Compound & Symmetry & Functional & Result & experimental value \\
\hline
orthorhombic Ba$_{5}$In$_{4}$Te$_{4}$S$_{7}$ & Imm2, orthorhombic & r2SCAN+rVV10 & volume 31.6 Å³ per atom & volume 31.43 Å³/atom (293 K, diffraction) \\
monoclinic LaMnOTe & P2$_{1}$/m, monoclinic & r2SCAN+rVV10 & formation energy -2.09 eV per atom & - \\
MoAlB MAB phase & - & r2SCAN & density 6.41 g/cm³; cohesive energy 5.62 eV/atom; states at Fermi level 0.216 per eV per atom & density 6.373 g/cm³ \\
KCuF4 & I4/mcm & r2SCAN & volume 13.7 Å³ per atom & - \\
tetragonal CuMg$_{3}$O$_{4}$ & I4/mcm, tetragonal & r2SCAN & spin polarisation of a current along its best direction 0.0 %; largest altermagnetic splitting 0.00 eV; mean altermagnetic splitting 0.000 eV; lead of the best altermagnetic order over the best other -27.9 meV per magnetic atom & - \\
hexagonal LaOF & P$\bar{6}$2m, hexagonal & DD-RSH-CAM with spin-orbit coupling & calculated band gap 5.63 eV & - \\
orthorhombic CaYRu$_{2}$O$_{6}$ & Amm2, orthorhombic & r2SCAN & volume 11.1 Å³ per atom & - \\
orthorhombic Ca$_{5}$CdSn$_{3}$ & Cmcm, orthorhombic & r2SCAN & density 4.13 g/cm³; energy above competing phases 173 meV/atom; cohesive energy 2.90 eV/atom; states at Fermi level 0.62 per eV per atom & - \\
monoclinic LiNiO$_{2}$ & P2$_{1}$/c, monoclinic & r2SCAN+U & largest atomic moment 0.98 μB; magnetisation 0.00 T; lead of parallel spins over the best other order -2 meV per magnetic atom & - \\
hexagonal KAgTe & P6$_{3}$/mmc, hexagonal & HSEsol & volume 31.0 Å³ per atom & - \\
CsHSO4 & P-1 & r2SCAN+rVV10 & density 3.27 g/cm³; energy above competing phases 11 meV/atom; cohesive energy 4.22 eV/atom & CsHSO4 (P21/c): density 3.35 g/cm³ \\
L21 Co$_{2}$NbSn & - & r2SCAN & magnetic moment 0.75 μB per atom & saturation moment per atom 0.13 μB (L2_1) \\
V3CrSiB4 & Pmmn & PBE & formation energy -0.68 eV per atom & - \\
orthorhombic Zr$_{2}$Al & Fddd, orthorhombic & PBE & formation energy -0.26 eV per atom & - \\
orthorhombic BiSI & Pnma, orthorhombic & HSE06 & calculated band gap 2.47 eV & BiSI (orthorhombic, Pnma): band gap 1.53 eV (nanostructure, diffuse reflectance) \\
Fe6ZnInH2 & P4/mmm & r2SCAN & volume 10.6 Å³ per atom & - \\